Computed values

According to r2SCAN, Al2MgTeS6 (space group #15) (remark: without LO-TO splitting) has a maximum zone-center phonon frequency (no LO-TO splitting) of 477 cm⁻¹. At the r2SCAN level, Sc2CrIrO8 (space group Cmmm) (remark: has imaginary modes; without LO-TO splitting) shows a maximum zone-center phonon frequency (no LO-TO splitting) of 803 cm⁻¹. According to r2SCAN, BaZrP2O8 (space group #164) (remark: has imaginary modes; without LO-TO splitting) has a maximum zone-center phonon frequency (no LO-TO splitting) of 1206 cm⁻¹. At the r2SCAN level, NbIrBa2O6 (space group #225) (remark: without LO-TO splitting) shows a maximum zone-center phonon frequency (no LO-TO splitting) of 772 cm⁻¹. At the r2SCAN level, TiSi (space group #63) (remark: without LO-TO splitting) shows a maximum zone-center phonon frequency (no LO-TO splitting) of 461 cm⁻¹. According to r2SCAN+rVV10, K3OBr (space group Pm-3m) (remark: without LO-TO splitting) has a maximum zone-center phonon frequency (no LO-TO splitting) of 270 cm⁻¹. According to r2SCAN, SnK2S6O21 (space group #147) (remark: without LO-TO splitting) has a maximum zone-center phonon frequency (no LO-TO splitting) of 1423 cm⁻¹. According to r2SCAN, BaBi6O4(PO4)4 (space group P-1) (remark: without LO-TO splitting) has a maximum zone-center phonon frequency (no LO-TO splitting) of 1052 cm⁻¹. At the r2SCAN level, IrLaF6 (space group #225) (remark: has imaginary modes; without LO-TO splitting) shows a maximum zone-center phonon frequency (no LO-TO splitting) of 635 cm⁻¹. Measurements on VDyO4 (I41/amd) find a highest zone-centre phonon of 889 cm⁻¹ (Raman). At the r2SCAN level, zircon-type VDyO4 (remark: without LO-TO splitting) shows a maximum zone-center phonon frequency (no LO-TO splitting) of 918 cm⁻¹. According to r2SCAN+rVV10, Ba2MnS3 (space group Pnma) (remark: without LO-TO splitting) has a maximum zone-center phonon frequency (no LO-TO splitting) of 321 cm⁻¹. According to r2SCAN+rVV10, GaPSe2S2 (space group #16) (remark: without LO-TO splitting) has a maximum zone-center phonon frequency (no LO-TO splitting) of 545 cm⁻¹.